Calculated properties

[PBE+D3] dolomite calcium magnesium carbonate [#148]: static dielectric constant = 7.9 [expt.: static permittivity = 6.8 (dolomite, at GHz frequency)]
[BLYP] GdScO3 [Pnma]: static dielectric constant = 33.5 [expt.: static permittivity = 23.8 (capacitance at room temperature)]
[r2SCAN+D3] trigonal Ba5Ta4O15 [#164]: static dielectric constant = 35.5 [expt.: static permittivity = 28 (ceramic, at 5.55 GHz)]
[r2SCANh] Dy3Ga5O12 [Ia-3d]: static dielectric constant = 12.2 [expt.: static permittivity = 12.15 (ceramic, at 14.6 GHz)]
[r2SCAN+rVV10] zinc-blende aluminum phosphide [#216]: static dielectric constant = 9.5 [expt.: static permittivity = 9.8 (zincblende, 298 K)]
[revPBE] triclinic Ag2Mo2O7 (silver dimolybdate) [#2] (remark: it relaxed far from the starting structure): static dielectric constant = 4.6 [expt.: static permittivity = 13.3 (ceramic, microwave frequency, sintered at 460 °C)]
[GGA-PBE] cubic perovskite barium zirconate: static dielectric constant = 80.7 [expt.: static permittivity = 43 (perovskite, 298 K)]
[PBE+D3] B2 cesium chloride: static dielectric constant = 8.4 [expt.: static permittivity = 7.2 (table mostly at 300 K)]
[GGA-PBEsol] monoclinic CaCuP2O7 [#14]: static dielectric constant = 8.9 [expt.: static permittivity = 9.8 (monoclinic, ceramic, LCR meter)]
[GGA-PBEsol] α-lithium iodate: static dielectric constant = 8.9 [expt.: static permittivity = 6.6 (for longitudinal-wave transducer element)]
[r²SCAN] YVO4 [I41/amd]: static dielectric constant = 11.2 [expt.: static permittivity = 9.9 (polycrystal, microwave dielectric measurement)]
[r²SCAN] calciotantite (CaTa4O11): static dielectric constant = 37.6 [expt.: static permittivity = 30 (in the basal plane, LCR meter)]
[r²SCAN] Na2MoO4 [Fd-3m]: static dielectric constant = 5.8 [expt.: static permittivity = 4.1 (ceramic, microwave, 13.394 GHz)]
[revPBE+D3] orthorhombic Sr(N3)2 (strontium azide) [#70]: static dielectric constant = 6.9 [expt.: static permittivity = 8.3]
[r2SCAN+rVV10] wurtzite cadmium sulfide: static dielectric constant = 8.7 [expt.: static permittivity = 9.53 (compressional-mode transducer orientation)]
[revPBE+D3] tetragonal Bi2O2Se (bismuth oxyselenide) [#139]: static dielectric constant = 115.0 [expt.: static permittivity = 510 (in the basal plane, oscillator fit to far-infrared reflectivity)]
[GGA-PBE] InI [Cmcm]: static dielectric constant = 41.8 [expt.: static permittivity = 26 (orthorhombic, 298 K)]
[r2SCAN+D4, with HSE06's ε∞] rhombohedral CoTiO3 (cobalt titanate) [#148]: static dielectric constant = 20.4 [expt.: static permittivity = 18.96 (powder, 0 K, capacitance at 1 kHz)]
[HSE06+D3] spinel cadmium chromium sulfide [#227] (remark: D3 may have made this false): static dielectric constant = 9.9 [expt.: static permittivity = 9.79 (spinel, 300 K)]
[BLYP] monoclinic gallium oxide: static dielectric constant = 12.6 [expt.: static permittivity = 10 (β, monoclinic)]
[revPBE+D3] γ-copper(I) chloride: static dielectric constant = 7.2 [expt.: static permittivity = 7.5 (cubic, point group -43m, 298 K)]
[HSEsol] cubic barium fluoride: static dielectric constant = 7.8 [expt.: static permittivity = 7.33 (fluorite)]
[r²SCAN] euclase (BeAlSiO4(OH)): static dielectric constant = 6.5 [expt.: static permittivity = 6.64 (a mean over directions, by parallel-plate capacitance, on a single crystal)]
[HSE] melilite-type dicalcium magnesium disilicate: static dielectric constant = 11.5 [expt.: static permittivity = 11.7 (in the basal plane, 295 K, capacitance)]
[RPBE] C-type scandium oxide: static dielectric constant = 19.6 [expt.: static permittivity = 14]
[PBE+D3] rock-salt KCl [Fm-3m]: static dielectric constant = 5.0 [expt.: static permittivity = 4.64]
[HSE06+D3] langasite-type STGS: static dielectric constant = 13.6 [expt.: static permittivity = 13.1 (Ca3Ga2Ge4O14 type, single crystal, in the basal plane)]
[r2SCAN0] cubic C (carbon) [#227]: static dielectric constant = 5.5 [expt.: static permittivity = 5.7 (diamond, CVD)]
[RPBE] orthorhombic thulium orthoferrite: static dielectric constant = 55.1
[PBE0] SrGa2O4 [P21/c]: static dielectric constant = 10.1 [expt.: static permittivity = 9.2 (ceramic, microwave frequency, sintered at 1275 C)]
[B3LYP] wolframite-type manganese molybdate [#13]: static dielectric constant = 18.0 [expt.: MnMoO4 (C2/m): static permittivity = 8.5 (ceramic, microwave frequency)]
[r2SCAN+D4] antifluorite magnesium germanide: static dielectric constant = 19.3 [expt.: static permittivity = 21.7]